At the MS1 level, ZrTiPt2Si2 in P-4m2, no. 115 shows a cell volume per atom of 17.8 Å3/atom.
According to rMS-RPBEl, Cu2InGaSe4 in I-42m has a cell volume per atom of 23.6 Å3/atom.
According to DFT (PBEsol), MgS in P6_3mc, no. 186 (P63mc starting geometry) has a cell volume per atom of 22.5 Å3/atom. In experiments on MgS (Fm-3m), the volume is 17.61 Å³/atom (diffraction).
According to DFT (PBEsol), CdS in R3m, no. 160 has a cell volume per atom of 24.7 Å3/atom. Experimentally, CdS (F-43m) has a volume of 24.81 Å³/atom (diffraction).
According to r2SCAN meta-GGA, Ga3AlN2P2 in P3m1, no. 156 has a cell volume per atom of 15.5 Å3/atom.
According to r2SCAN meta-GGA, Mg4ScAg in P4/mmm has a cell volume per atom of 21.2 Å3/atom.
According to optPBE-vdW, NaHS in R3m, no. 160 has a cell volume per atom of 17.3 Å3/atom.
According to PET-MAD-S 1.6 (machine-learned potential), RbAgZnSe2 in Cmme, no. 67 has a cell volume per atom of 28.0 Å3/atom.
According to DFT-LDA, Mg3CuGa3Ge2 in P-62m, no. 189 has a cell volume per atom of 17.0 Å3/atom.
According to TM, Ba2ScHfO6 in Fm-3m, no. 225 has a cell volume per atom of 14.6 Å3/atom.
According to DFT (PBEsol), ZrCu2Hg in Fm-3m has a cell volume per atom of 15.7 Å3/atom.
At the r2SCAN meta-GGA level, CrMo3Ru2 in R-3m, no. 166 shows a cell volume per atom of 14.6 Å3/atom.
At the r²SCAN+SOC level, Pt2ZnAl in P4/mmm, no. 123 shows a cell volume per atom of 14.2 Å3/atom.
At the DFT (PBEsol) level, Li3Ta2BiO9 in P-3m1 shows a cell volume per atom of 12.7 Å3/atom.
At the DFT (PBEsol) level, Ag4Cu in Fmmm shows a cell volume per atom of 15.6 Å3/atom.
According to r2SCAN meta-GGA, ScRhAu2 in I4/mmm has a cell volume per atom of 16.6 Å3/atom.